First-principles data

Mg₂Ga₂Se₃S₂ (No. 164) was studied in r2SCAN, where its formation enthalpy equals -1.14 eV/atom. Within r2SCAN, BaCoO₃ (No. 12) is found to have a formation enthalpy of -2.00 eV/atom. Cu₃PS₄ (No. 215) (without spin polarization) was studied in r2SCAN, where its formation enthalpy equals -0.15 eV/atom. Within r2SCAN+rVV10, La₆GaSi₂ (No. 189) is found to have a formation enthalpy of -0.57 eV/atom. Within r2SCAN, BaCdTl₃ (No. 107) is found to have a formation enthalpy of -0.33 eV/atom. CaZr₂₇Ti₂₆C₅₄ (No. 2) was studied in r2SCAN, where its formation enthalpy equals -0.88 eV/atom. Cd₃₂O₃₀(O₂)F (No. 166) (without spin polarization) was studied in r2SCAN, where its formation enthalpy equals -1.24 eV/atom. Within HSE06+D3, K₂P₃ (No. 69) is found to have a formation enthalpy of -0.50 eV/atom. Rb₁₆Hg₇PdF₃₂ (No. 123) was studied in r2SCAN0, where its formation enthalpy equals -2.43 eV/atom. Within r2SCAN, Cu₂MgSiSeS₃ (No. 8) is found to have a formation enthalpy of -0.80 eV/atom. Within PBEsol, Ba7NiTa16O48 (Cm) is found to have a formation enthalpy of -2.95 eV/atom. Within r2SCANh, Mg2CdTe3 (Cc) is found to have a formation enthalpy of -0.94 eV/atom. BeZnGe₂Sb₄ (No. 121) was studied in HSE06, where its formation enthalpy equals -0.02 eV/atom. MgSn₂O₃ (No. 62) was studied in HSEsol, where its formation enthalpy equals -1.74 eV/atom. Within r2SCAN+rVV10, K2Ag2GeSe4 (Fddd) is found to have a formation enthalpy of -0.73 eV/atom. Sc5GeTe4 (I4/m) was studied in r2SCAN+rVV10, where its formation enthalpy equals -1.29 eV/atom. Cu₂HgO₄ (No. 2) was studied in r2SCAN+rVV10, where its formation enthalpy equals -0.52 eV/atom. Within HSE06+D3, TiS3 (P21/m) is found to have a formation enthalpy of -1.15 eV/atom. Zn₂V₄O₉ (No. 15) was studied in r2SCAN+U, where its formation enthalpy equals -2.27 eV/atom. Within r2SCAN+rVV10, CaBi₃O₆ (No. 15) is found to have a formation enthalpy of -1.64 eV/atom. Within r2SCAN, TbAg₈Al₄ (No. 139) is found to have a formation enthalpy of -0.21 eV/atom. Ce₃Ni₂Ge₇ (No. 65) was studied in r2SCAN, where its formation enthalpy equals -0.68 eV/atom. Within r2SCANh, Lu₁₆O₁₆TeSe₇ (No. 12) is found to have a formation enthalpy of -3.34 eV/atom. B2 YAu was studied in r2SCAN, where its formation enthalpy equals -0.92 eV/atom. B2 YZn (No. 221) was studied in r2SCAN, where its formation enthalpy equals -0.39 eV/atom. Experimentally, it has a formation enthalpy of -89.79 kJ/mol (powder, 298 K, zinc vapour pressure by dew point). Sr₃Al₂O₆ (No. 161) was studied in r2SCAN, where its formation enthalpy equals -3.19 eV/atom. In the lab, Sr3Al2O6 (Pa-3) shows a formation enthalpy of -3.3303 eV/atom (298 K). Within r2SCAN, Zn24Ga23AlO24N24 (Cm) is found to have a formation enthalpy of -1.10 eV/atom. Mn₅Co₂₄ (No. 217) was studied in r2SCAN, where its formation enthalpy equals -0.06 eV/atom. Within r2SCAN+rVV10, Rb2Ag2ZrSe4 (C222) is found to have a formation enthalpy of -1.12 eV/atom. Within r2SCAN+rVV10, NaAgTe (No. 216) (without spin polarization) is found to have a formation enthalpy of -0.58 eV/atom. Within r2SCANh, PdSe (P42/m) is found to have a formation enthalpy of -0.46 eV/atom. MgNi₆Si₄ (No. 187) was studied in r2SCAN, where its formation enthalpy equals -0.48 eV/atom.